B3LYP gives cerium hexaboride [Pm-3m] (remark: in its own antiferromagnetic order) a total magnetic moment per atom of 0.00 μB per atom.
r²SCAN predicts that praseodymium aluminate [R-3c] has a bulk modulus B0 of 206 GPa.
HSE06+D3 predicts that antifluorite dipotassium oxide has a ΔEf of -1.18 eV atom⁻¹. Measurements on K2O (Fm-3m) find a formation enthalpy of -86.4 kcal/mol, or -1.25 eV/atom (anti-fluorite, 298 K).
r2SCAN+D3 gives BaTi5O11 [P21/c] (remark: of the electrons alone, at long wavelengths) an index of refraction (n) of 2.33 and a refractive index anisotropy (Δn) of 0.0713.
HSE06, corrected for spin-orbit coupling gives Tl2SeO4 [Pnma] (remark: it relaxed far from the starting structure) a calculated smallest direct gap of 4.63 eV.
B3LYP gives LiCuVO4 [Imma] a volume of 10.8 Å^3/atom. In the lab, it shows a volume of 10.26 Å³/atom (diffraction).
rev-vdW-DF2 gives jalpaite Ag₃CuS₂ a cell parameter a of 8.352 Å and a c of 12.316 Å. Experiment gives it a = 8.671, c = 11.757 Å (diffraction).
PBE0 gives 2H-molybdenum diselenide a calculated smallest direct gap of 2.56 eV. Experiment gives it a smallest direct gap of 1.54 eV (spectroscopic ellipsometry).